DFT results

crystal; symmetry; method; remark; result; expt.
tetragonal CsPb2Cl5; I4/mcm; HSE06; -; theoretical band gap 4.79 eV; optical gap 4.27 eV (tetragonal layered, optical absorption)
HfOsAs; F-43m; r2SCAN; -; net moment 0.00 μB per atom; -
AsSc4Se3; I4/mmm; r2SCAN; -; "surface energy of the lowest termination of the easiest face 0.48 J/m²; work function of the lowest termination of the easiest face 2.97 eV"; -
CsGeSe3; P-1; r²SCAN+rVV10; -; net moment 0.00 μB per atom; -
RuSiTm; Pnma; r2SCAN; 4f moments left out; net moment 0.00 μB per atom; -
rock-salt indium(III) arsenide; -; r2SCAN; -; energy of formation -0.15 eV per atom; InAs (F-43m): formation enthalpy -0.304 eV/atom (298 K)
(10-10)-oriented Bi2PtZr6 surface; P-62m; r2SCAN; on (10−10), next to Zr; energy of H2S's fragments side by side in r2SCAN -4.54 eV; -
IrMgO4; Cmmm; r2SCAN; -; "mean surface energy of the equilibrium shape 1.00 J/m²; share of the equilibrium shape on its main form of face 41 %; flatness of the equilibrium shape 1.59; elongation of the equilibrium shape 1.16; sphericity of the equilibrium shape 0.87; formation energy of a 5 nm particle -1.376 eV per atom"; -